Calculated properties

r2SCAN+D4 predicts that a neutral La interstitial in triclinic La$_{13}$Zn$_{2}$ [No. 2] (30-atom cell) has a density of states within about 0.4 eV of the Fermi energy of 1.232 states/eV per atom. SOGGA predicts that a substitutional Li impurity at the Pt site in MnP-type platinum monosilicide (1 in 16) has a density of states within about 0.4 eV of the Fermi energy of 0.256 states/eV per atom. r2SCAN predicts that a neutral O-site vacancy (next to 2 Hf) in trigonal Ba$_{3}$Hf$_{2}$VO$_{9}$ [No. 164] (30-atom cell, from the pure elements) (remark: doubtful) has a formation enthalpy of 5.71 eV. PBEsol predicts that trigonal KGeO$_{6}$I [No. 149] (remark: without LO-TO splitting) has a highest optical phonon frequency at Γ of 688 cm-1. When Sr2FeTaO6 (alloy, Pnma) is measured, the band gap is 2.08 eV (nanostructure, diffuse reflectance). PBEsol predicts that a (0 1 0)-oriented surface of monoclinic Sr$_{2}$FeTaO$_{6}$ [No. 14] (8.4 Å film) (remark: not the ground state) has a calculated VBM–CBM gap of 0.00 eV. HSE06 gives hexagonal Pt$_{2}$Si$_{3}$ [No. 194] a density of states within about 0.4 eV of the Fermi energy of 0.226 states/eV per atom. HSE06 predicts that a (1 1 0)-oriented surface of monoclinic Ba$_{3}$Ag$_{4}$Sn$_{2}$ [No. 12] (8.9 Å film) (remark: doubtful: it includes the strain energy of another functional's geometry) has a surface energy σ of 0.72 J m-2. LDA predicts that a neutral C-site vacancy (next to 2 C) in orthorhombic GeSi$_{8}$C$_{3}$ [No. 25] (48-atom cell, from the pure elements) (remark: doubtful: it includes the strain energy of another functional's geometry) has a formation enthalpy of 1.32 eV. LDA predicts that tetragonal Zr$_{3}$Ir [No. 121] has a density of states within about 0.4 eV of the Fermi energy of 1.170 states/eV per atom. r2SCAN+rVV10 predicts that a (1 0 0)-oriented surface of tetragonal WRuNi$_{2}$ [No. 119] (3.7 Å film) has a work function φ of 4.93 eV. HSE06 gives monoclinic ordered Ag$_{2}$Si$_{0.5}$Ge$_{0.5}$SeTe$_{2}$ [No. 8] a formation energy per atom of -0.20 eV/atom. SOGGA11 gives a neutral Al-on-Co antisite (next to 8 Co and 4 Nb) in tetragonal TiNbCo$_{5}$Al [No. 123] (32-atom cell) a density of states within about 0.4 eV of the Fermi energy of 0.572 states/eV per atom, a net μ$_{spin}$ per cell of 0.002 Bohr magnetons and a largest atomic spin magnetic moment of 0.001 Bohr magnetons. HSE06 gives a neutral Si-site vacancy (site 6 of 7) in triclinic ordered Si$_{3.5}$Ge$_{1.5}$C$_{2}$ [No. 1] (28-atom cell) (remark: doubtful: the cell, or its vacuum, may be too small for this result) a density of states within about 0.4 eV of the Fermi energy of 0.154 states/eV per atom. r2SCAN predicts that a neutral I-site vacancy (site 2 of 2) in rhombohedral Na$_{2}$TlBiI$_{6}$ [No. 146] (30-atom cell) has an average displacement of first-nearest-neighbor atoms away from the defect site of -0.236 Å. HSE06 gives monoclinic CsNaZnS$_{2}$ [No. 15] a calculated minimum direct energy gap of 3.543 eV. r2SCAN+SOC predicts that a (1 0 0)-oriented surface of tetragonal MoPt$_{4}$ [No. 87] (9.3 Å film) (remark: doubtful: it includes the strain energy of another functional's geometry) has a surface energy σ of 2.68 J m-2. LDA gives a (1 1 0)-oriented surface of tetragonal ordered MgZr$_{0.5}$Ti$_{0.5}$ [No. 99] (6.3 Å film) a density of states within about 0.2 eV of the Fermi energy of 1.462 states/eV per atom. r2SCAN gives TiTaZnC [R3m] a length of lattice vector a of 3.079 Å, a unit-cell edge length c of 20.47 Å, a mass density of 9.079 g/cc, an average nearest-neighbor distance ⟨d$_{NN}$⟩ of 2.307 Å and a minimum atomic pair distance r$_{min}$ of 2.111 Å. optB88-vdW predicts that the (010) surface of Cs2Tl3Cl5 [C2/m] (6.8 Å film) has an IP of 4.84 eV. LDA predicts that hexagonal BaCu$_{2}$Si [No. 194] (remark: doubtful: it includes the strain energy of another functional's geometry) has a formation energy per atom of -0.26 eV/atom. r2SCAN+D4 predicts that rhombohedral ordered InP$_{0.375}$As$_{0.625}$ [No. 160] has a calculated widest band gap in the vicinity of the Fermi level of 0.316 eV and a calculated E$_{gap}$ (HOMO-LUMO) of 0.316 eV. HSE06 predicts that orthorhombic Ti$_{5}$VGa$_{6}$ [No. 71] has a calculated VBM–CBM gap of 0.00 eV. HSE12s gives a (0 1 0)-oriented surface of monoclinic Co$_{2}$AgCu$_{2}$Al$_{5}$ [No. 8] (6.0 Å film) a work function φ of 4.52 eV. r2SCAN gives a substitutional W impurity at the Sb site in rhombohedral SnSb$_{2}$Te$_{4}$ [No. 166] (1 in 8) (remark: doubtful: it includes the strain energy of another functional's geometry) an energy of substitution of 1.55 eV.